Computed values

NbSe₂, isolated sheet, in-plane strain: -1.2%, biaxial
functional: GGA-PBE
DOS within ~0.2 eV of EF: 0.879 states/eV per atom
elastic strain energy: 3.762 meV atom⁻¹
mean in-plane stress (σxx + σyy)/2 (negative in compression): -1.495 N/m

CGe₃ [P3m1]
functional: GGA-PBE
DOS within ~0.2 eV of EF: 0.120 states/eV per atom

NiFe [P4/mmm], +4.5% shear strain between [001] and [110]
functional: GGA-PBE
DOS within ~0.2 eV of EF: 1.152 states/eV per atom
spin polarization near the Fermi level: -57.09 %
maximum spin magnetic moment on a single atom: 2.514 Bohr magnetons
elastic strain energy: 5.564 meV atom⁻¹
shearing stress: 3.638 GPa
experimental value: unstrained NiFe (alloy, Fm-3m): ordered moment = 2.6 μB (for Fe, neutron diffuse scattering)

CNi₃ [R3̄c]
functional: TPSS
DOS within ~0.2 eV of EF: 0.642 states/eV per atom

rhombohedral FeLaO₃ [R3̄c], nonmagnetic calculation
functional: GGA-PBE
DOS within ~0.2 eV of EF: 1.239 states/eV per atom
ΔE relative to the FM-initialized calculation: 513.8 meV per Fe atom

RuCo [R-3m]
functional: LDA (VWN)
remark: not the ground state
DOS within ~0.2 eV of EF: 1.376 states/eV per atom
Fermi velocity averaged over the Fermi surface: 4.081 10⁵ m/s
spin polarization near the Fermi level: 7.06 %
maximum spin magnetic moment on a single atom: 0.294 Bohr magnetons

C₂Ge₂Si₃Sn [Pmm2], -1.5% uniaxial deformation along [010]
functional: GGA-PBE
DOS within ~0.2 eV of EF: 0.350 states/eV per atom

B₄V₃ [Immm]
functional: revTPSS
DOS within ~0.2 eV of EF: 0.403 states/eV per atom

CGeSiSn [Cm], ε_biax = +3% in the (001) plane, all other strains zero
functional: LDA
DOS within ~0.2 eV of EF: 0.048 states/eV per atom
elastic strain energy: 22.12 meV atom⁻¹
mean in-plane stress (negative in compression): 6.288 GPa

HfMo₂N₄W [P2/m], +1% (100) biaxial strain
functional: GGA-PBE
DOS within ~0.2 eV of EF: 0.450 states/eV per atom
elastic strain energy: 4.318 meV atom⁻¹
mean in-plane stress (negative in compression): 6.694 GPa

CuO [P42/mmc], +2.4% uniaxial strain along [001], other dimensions held
functional: GGA-PBEsol
DOS within ~0.2 eV of EF: 0.566 states/eV per atom
Fermi velocity averaged over the Fermi surface: 2.935 10⁵ m/s

B82 InNi₂
functional: LDA
remark: doubtful
DOS within ~0.2 eV of EF: 0.605 states/eV per atom

CdGaMg [I4̄m2], constrained to the MgCdSi lattice
functional: GGA-PBE
DOS within ~0.2 eV of EF: 0.419 states/eV per atom
Fermi velocity averaged over the Fermi surface: 11.20 10⁵ m/s

Ni₃Sn₂Zn₃ [Pmm2]
functional: rSCAN
DOS within ~0.2 eV of EF: 0.424 states/eV per atom

Ag₂CdMg [Fm3̄m]
functional: r²SCAN
DOS within ~0.2 eV of EF: 0.254 states/eV per atom
Fermi velocity averaged over the Fermi surface: 14.29 10⁵ m/s

Al₃GaPd₄ [R3]
functional: SCAN
DOS within ~0.2 eV of EF: 0.230 states/eV per atom